With r²SCAN+rVV10, we obtain for the (150) surface of ScGe2 (Cmcm) a surface energy of 1.32 J/m2.
Calculations on Rh2Pt7 (P-31m) with DFT (r2SCAN) yield a formation energy of -0.01 eV/atom.
Calculations on YCuTeS (P21/c) with r²SCAN+rVV10 yield a net magnetic moment of 0.00 μB/atom.
With DFT (r2SCAN), we obtain for Fe7Ti5O18 (P1) a shear modulus of 75 GPa and a Young's modulus of 200 GPa.
Calculations on MgGa2SiN4(110) surface (I-42m) with DFT (r2SCAN) (remark: from the mean of two faces 0.9 eV apart) yield a semilocal electron affinity of 2.76 eV and a semilocal ionisation energy of 6.08 eV.
Calculations on AgAuTeSe3 (P21/m) with r²SCAN+rVV10 yield a density of 7.58 g/cm³, an energy above competing phases of 0 meV/atom, a cohesive energy of 3.03 eV/atom and a states at Fermi level of 0.05 per eV per atom.
With DFT (r2SCAN), we obtain for Ba3Mn2RuO9 (R-3m) a largest atomic moment of 2.51 μB and a magnetisation of 0.00 T.
Calculations on Sr2BiVO6 (Cmc21) with DFT (r2SCAN) yield a volume of 16.6 Å³/atom.
With G0W0 from r²SCAN, we obtain for Li3TaO4 (P2/c) a calculated band gap by G0W0 of 7.20 eV. Experimentally, Li3TaO4 (alloy, Fm-3m) has a band gap of 4.65 eV.
With DFT (r2SCAN), we obtain for ZrNiBC (P4/nmm) a bulk modulus of 227 GPa.
With r²SCAN+rVV10, we obtain for Sc6SiS5 (C2/m) an elongation of the equilibrium shape of 1, a flatness of the equilibrium shape of 1, a mean surface energy of the equilibrium shape of 0.871 J/m², a formation energy of a 5 nm particle of -1.806 eV per atom and a sphericity of the equilibrium shape of 0.81.
With DFT (r2SCAN), we obtain for Y3CBi (Pm-3m) a net magnetic moment of 0.00 μB/atom.
With r²SCAN+U, we obtain for Ca8La8Fe8Sn7SiO48 (P1) a net magnetic moment of 0.00 μB/atom.
Calculations on Zr3WN6 (Iba2) with DFT (r2SCAN) yield a volume of 12.7 Å³/atom.
Calculations on a neutral Pd-site vacancy (VPd) in Sc4PdPt2 (R-3m) with DFT (r2SCAN) yield a change of the net moment by a vacancy of 0.00 μB.
Calculations on Ba3SiO5 (I4/mcm) with hybrid DFT (HSE06) yield a formation energy of -2.97 eV/atom.